PBEsol run on zinc silicate phase II, (001) in-plane biaxial strain of -3%, no out-of-plane cell relaxation finished: strain energy per atom = 14.71 meV/atom, mean in-plane normal stress in the tension-positive convention = -7.218 GPa
SCAN run on Ga3AlAs4 in I-42m, +1% uniaxial strain along [100] finished: calculated electronic band gap = 1.05 eV [experiment: Ga0.75Al0.25As (alloy, F-43m): band gap 1.81 eV (film, 300 K, direct, reflectivity)]
MACE-MPA-0 (machine-learned potential) run on monoclinic Co2GeSi in P2_1, no. 4 finished: cell volume per atom = 11.5 Å3/atom
rev-vdW-DF2 run on rhombohedral GeGaSbS4 in R3m, no. 160 finished: mass per unit volume = 4.345 g/cm^3, mean nearest-neighbour distance = 2.537 angstrom, lattice parameter a = 3.723 angstrom, unit-cell edge length c = 37.48 angstrom, mean distance between the gallium site and the 6 closest atoms = 2.544 angstrom
PBE run on tetragonal tantalum dioxide in I4_1/amd, no. 141 finished: mass per unit volume = 9.808 g/cm^3, mean nearest-neighbour distance = 2.020 angstrom, lattice parameter a = 4.040 angstrom, unit-cell edge length c = 8.837 angstrom, shortest interatomic distance involving Ta = 2.020 angstrom [experiment: TaO2 (tetragonal, P42/mnm): density 10 g/cm³ (298 K)]
PBEsol run on rhombohedral GaAlPAs in R3m, no. 160 finished: mh* (harmonic average over directions) = 0.222 m_e
PBE run on GeO2 in R32 (remark: without LO-TO splitting) finished: highest phonon wavenumber at q = 0 (without LO–TO splitting) = 926 cm⁻¹ [experiment: GeO2 (rutile, P42/mnm): highest zone-centre phonon 870 cm⁻¹ (B2g Raman)]
LAK run on monoclinic YLaAl2O6 in P2_1/c, no. 14, cell parameters taken from YLuAl2O6 finished: electron effective mass m* = 0.59 m_e
LDA run on tetragonal NaBrF in I4/mmm, no. 139, pressurized to 1.5 GPa finished: cell volume per atom = 17.1 Å3/atom
WC run on Sr2MnO4 in I4/mmm finished: maximum spin magnetic moment on a single atom = 2.466 μB [experiment: ordered moment 2.42 μB (K2NiF4 type, for Mn, along c, neutron diffraction)]
PET-OMat-S (machine-learned potential) run on Ag9InSn2 in P-6m2 (remark: without LO-TO splitting) finished: highest phonon wavenumber at q = 0 (without LO–TO splitting) = 151 cm⁻¹
PBEsol run on body-centered tetragonal zinc oxide finished: bulk modulus K = 134 GPa [experiment: ZnO (P63mc): bulk modulus 143 GPa]
TPSS run on HFeO2 in Pmn21 finished: calculated electronic band gap = 0.00 eV
PBE run on hexagonal ZrZnP in P-62m, no. 189 finished: density of states within about 0.2 eV of the Fermi energy = 0.574 states/eV per atom
r²SCAN run on tetragonal Pb2BiTaO6 in P4/mmm, no. 123 finished: lattice parameter a = 4.236 angstrom, unit-cell edge length c = 8.504 angstrom, mass per unit volume = 9.798 g/cm^3, mean nearest-neighbour distance = 2.229 angstrom
PET-MAD-S 1.6 (machine-learned potential) run on orthorhombic Pb3HfF10 in Pmmm, no. 47 (remark: without LO-TO splitting) finished: highest phonon wavenumber at q = 0 (without LO–TO splitting) = 523 cm⁻¹
PBEsol run on orthorhombic Cu2Zn3O5 in Imm2, no. 44 (remark: doubtful) finished: enthalpy of formation = -1.04 eV atom⁻¹
PBEsol run on WMoS4, ultrathin sheet finished: ionization potential (IP) = 5.88 eV
PBEsol run on orthorhombic MgZn5Se6 in Pmm2, no. 25 finished: cell volume per atom = 23.0 Å3/atom
PET-OMat-S (machine-learned potential) run on β′-AgZn in Pm-3m, no. 221, -1.5% equibiaxial strain in (001) finished: strain energy per atom = 0.231 meV/atom, mean in-plane normal stress in the tension-positive convention = -0.091 GPa
PBE run on Hf6CoBi2 in P-62m, -3% biaxial strain in the (0001) plane finished: (0001) out-of-plane strain = 3.070 %
LDA run on SnSiO4 in I-4 (remark: doubtful: it includes the strain energy of another functional's geometry) finished: enthalpy of formation = -2.26 eV atom⁻¹
PBEsol run on tetragonal SrPbZr2O6 in I-42m, no. 121 finished: mass per unit volume = 6.876 g/cm^3, mean nearest-neighbour distance = 2.193 angstrom, lattice parameter a = 5.758 angstrom, unit-cell edge length c = 8.352 angstrom, mean distance between the zirconium site and the 6 closest atoms = 2.090 angstrom
LDA run on CrPI in P-6m2 finished: density of states within about 0.2 eV of the Fermi energy = 0.620 states/eV per atom, spin polarisation of the electronic states near the Fermi level = 61.12 %, maximum spin magnetic moment on a single atom = 3.709 μB
LDA run on indium monotelluride, ultrathin sheet (remark: without LO-TO splitting) finished: highest phonon wavenumber at q = 0 (without LO–TO splitting) = 210 cm⁻¹
LDA run on 2H-zinc selenide, pressurized to 2 GPa finished: electron effective mass m* = 0.11 m_e [experiment: ZnSe (cubic, F-43m) at ambient pressure: electron mass 0.16 m_e]
GW (G₀W₀@PBE) run on cubic BTO in Pm-3m, no. 221, +0.75% shear, axes [110] and [001] finished: calculated minimum direct energy gap = 3.128 eV [experiment: unstrained BaTiO3 (Pm-3m): band gap 3.41 eV (thermal gap from high-temperature equilibrium conductivity (above 600 C), conductivity minimum vs PO2)]
r²SCAN run on tetragonal Rb2HgF4 in I4/mmm, no. 139, pressurized to 2 GPa finished: electron effective mass m* = 0.61 m_e
MACE-MPA-0 (machine-learned potential) run on cubic KScTi2O6 in Fm-3m, no. 225 finished: aggregate compressional wave velocity VP = 8.889 km/s, transverse wave speed cT in a polycrystalline solid = 4.990 km/s, Debye temperature from elastic wave velocities = 732.0 K
MACE-MPA-0 (machine-learned potential) run on HfTi5N6 in P-1 finished: bulk modulus K = 249 GPa
revPBE run on δ-niobium nitride, pressurized to 10 GPa finished: cell volume per atom = 10.5 Å3/atom [experiment: NbN (Fm-3m) at ambient pressure: volume 10.52 Å³/atom (diffraction)]
PBEsol run on orthorhombic Co3NiSi2 in Amm2, no. 38, cell parameters taken from Co3NiAl2 finished: density of states within about 0.2 eV of the Fermi energy = 1.039 states/eV per atom, spin polarisation of the electronic states near the Fermi level = -54.41 %, maximum spin magnetic moment on a single atom = 1.175 μB